DFT results

Calculations on ZrGe2O6 (P42/mnm) (temperature: 300) with r2SCAN yield a κ$_L$,c(300 K) from DFT (r2SCAN) + phonon BTE of 10.86 W/mK. Measurements on ZrSiO4 (I41/amd) find a thermal conductivity of 4.05 W/(m K) (zircon, single crystal, along c, 311 K, natural mineral, high vacuum apparatus). Calculations on zircon-type ZrSiO$_4$ (temperature: 300) with r2SCAN yield a κ$_L$,c(300 K) from DFT (r2SCAN) + phonon BTE of 24.15 W/mK and an increase in κ$_L$ from natural abundance to isotopically pure at room temperature in r2SCAN of 1.95 %. With r²SCAN+rVV10, we obtain for AgInTeSe (Cc) (temperature: 300) a κ$_L$,c(300 K) from DFT (r2SCAN) + phonon BTE of 0.90 W/mK. With r2SCAN, we obtain for CuInTeS (Cc) (temperature: 300) a κ$_L$,c(300 K) from DFT (r2SCAN) + phonon BTE of 6.47 W/mK. With r²SCAN+rVV10, we obtain for Hg2ZnS3 (Cc) (temperature: 300) a κ$_L$,c(300 K) from DFT (r2SCAN) + phonon BTE of 0.68 W/mK. Calculations on AgGaTeSe (Cc) (temperature: 300) with r2SCAN yield a κ$_L$,c(300 K) from DFT (r2SCAN) + phonon BTE of 1.09 W/mK. Calculations on CoNbO$_4$ (I4$_1$md) (temperature: 300) with r²SCAN+rVV10 yield a κ$_L$,c(300 K) from DFT (r2SCAN) + phonon BTE of 11.14 W/mK and a relative increase in κ$_{ph}$ at room temperature with all elements monoisotopic (r²SCAN including dispersion forces) of 0.07 %. With r2SCAN, we obtain for MgTiN2 (P2/c) (temperature: 300) a κ$_L$,c(300 K) from DFT (r2SCAN) + phonon BTE of 7.54 W/mK. Calculations on HgMoO$_4$ (mercury(II) molybdate) (P2/c) (temperature: 300) with r2SCAN yield a κ$_L$,c(300 K) from DFT (r2SCAN) + phonon BTE of 2.84 W/mK. With r²SCAN+rVV10, we obtain for ordered Mg$_{0.75}$Hg$_{0.25}$Te (R3m) (temperature: 300) a κ$_L$,c(300 K) from DFT (r2SCAN) + phonon BTE of 1.30 W/mK. Calculations on ordered CaTe$_{0.75}$S$_{0.25}$ (R3m) (temperature: 300, grain: 20) with r2SCAN yield a κ$_L$,c(300 K) from DFT (r2SCAN) + phonon BTE of 0.94 W/mK. Calculations on ZnAlAsS (Pmm2) (temperature: 300) with r2SCAN yield a κ$_L$,c(300 K) from DFT (r2SCAN) + phonon BTE of 11.94 W/mK. Calculations on Mg$_3$SeS$_2$ (P$\bar{3}$m1) (temperature: 300) with r2SCAN yield a κ$_L$,c(300 K) from DFT (r2SCAN) + phonon BTE of 5.00 W/mK. With r2SCAN, we obtain for ordered Ga$_{0.75}$Al$_{0.25}$N (Pmn2$_1$) (temperature: 300) a κ$_L$,c(300 K) from DFT (r2SCAN) + phonon BTE of 135.50 W/mK and an increase in κ$_L$ from natural abundance to isotopically pure at room temperature in r2SCAN of 7.1 %. With r2SCAN, we obtain for MgZn7O8 (P3m1) (temperature: 300) a κ$_L$,c(300 K) from DFT (r2SCAN) + phonon BTE of 32.14 W/mK. With r2SCAN, we obtain for Al3AsSe3 (Cm) (temperature: 300, grain: 1) a κ$_L$,c(300 K) from DFT (r2SCAN) + phonon BTE of 8.23 W/mK. With r2SCAN, we obtain for ordered ZnSn$_{0.5}$Ge$_{0.5}$N$_2$ (Pc) (temperature: 300) a κ$_L$,c(300 K) from DFT (r2SCAN) + phonon BTE of 47.62 W/mK. With r2SCAN, we obtain for Mg2HgTe3 (Imm2) (temperature: 300) a κ$_L$,c(300 K) from DFT (r2SCAN) + phonon BTE of 1.79 W/mK. With r2SCAN, we obtain for MgCd$_2$O$_3$ (Cmc2$_1$) a κ$_L$,c(300 K) from DFT (r2SCAN) + phonon BTE of 11.09 W/mK. With r2SCAN, we obtain for MgZn4S5 (I-4) (temperature: 300) a κ$_L$,c(300 K) from DFT (r2SCAN) + phonon BTE of 19.56 W/mK. With r²SCAN+rVV10, we obtain for MgCdSe2 (Pna21) (temperature: 300) a κ$_L$,c(300 K) from DFT (r2SCAN) + phonon BTE of 4.73 W/mK. Calculations on ZnBeO$_2$ (Pna2$_1$) (temperature: 300) with r2SCAN yield a κ$_L$,c(300 K) from DFT (r2SCAN) + phonon BTE of 24.21 W/mK. With r2SCAN, we obtain for MgBe2Te3 (Cmc21) (temperature: 300) a κ$_L$,c(300 K) from DFT (r2SCAN) + phonon BTE of 18.43 W/mK. With r2SCAN, we obtain for AgCd$_2$AlTe$_4$ (I$\bar{4}$) (temperature: 300) a κ$_L$,c(300 K) from DFT (r2SCAN) + phonon BTE of 2.01 W/mK. Calculations on Ag$_2$ZnSiTe$_4$ (I$\bar{4}$) (temperature: 300) with r²SCAN+rVV10 yield a κ$_L$,c(300 K) from DFT (r2SCAN) + phonon BTE of 1.01 W/mK. Calculations on Ge$_2$S$_3$ (C2) (temperature: 300) with r²SCAN+D4 yield a κ$_L$,c(300 K) from DFT (r2SCAN) + phonon BTE of 1.26 W/mK. With r2SCAN, we obtain for CuCd2BS4 (I-4) (temperature: 300) a κ$_L$,c(300 K) from DFT (r2SCAN) + phonon BTE of 2.99 W/mK. Calculations on Pb3SnTe4 (Cmmm) (temperature: 300) with r²SCAN+rVV10 yield a κ$_L$,c(300 K) from DFT (r2SCAN) + phonon BTE of 1.12 W/mK. With r2SCAN, we obtain for CuZn2InS4 (I-4) (temperature: 300) a κ$_L$,c(300 K) from DFT (r2SCAN) + phonon BTE of 12.31 W/mK. With r²SCAN+rVV10, we obtain for HgGa$_4$Sb$_4$Te (Cm) (temperature: 300) a κ$_L$,c(300 K) from DFT (r2SCAN) + phonon BTE of 2.22 W/mK. Experiment gives AlTaO4 (C2/m) a thermal conductivity of 3.9 W/(m K) (polycrystal, 94.5% dense, 298 K, laser flash with DSC heat capacity). Calculations on AlTaO$_4$ (aluminum tantalate) (C2/m) (temperature: 300) with r2SCAN yield a κ$_L$,c(300 K) from DFT (r2SCAN) + phonon BTE of 14.76 W/mK. Calculations on ZnIn2SnP4 (I-4) (temperature: 300) with r²SCAN+rVV10 yield a κ$_L$,c(300 K) from DFT (r2SCAN) + phonon BTE of 38.67 W/mK.